Calculations on Pb1 S1 in P2₁/m, #11 with HSE06 (remark: without LO-TO splitting) yield a highest Γ-point phonon frequency of 265 cm⁻¹. When Pb1 S1 (Fm-3m) is measured, the highest zone-centre phonon is 65.04 cm⁻¹ (300 K, zone-centre TO phonon).

With PBEsol, we obtain for Fe4 Pd1 Pt3 in C222, #21 a mixing energy relative to FePt and FePd in the I41/amd structure of -8.407 meV/atom, a Poisson's ratio (Hill) of 0.333, a polycrystalline longitudinal elastic wave velocity v_l of 4.865 km/s, a transverse acoustic velocity v_T in polycrystalline form of 2.436 km/s and a Debye temperature derived from elastic moduli of 342.6 K.